α-AgGaO2 (R-3m), B substituting for Ga, 1 in 7
functional: HSE06
calculated widest gap near the Fermi level: 1.847 eV
calculated gap between filled and empty levels: 1.847 eV
measured: undoped AgGaO2 (3-layer polytype, R-3m): band gap 2.5 eV (powder, diffuse reflectance)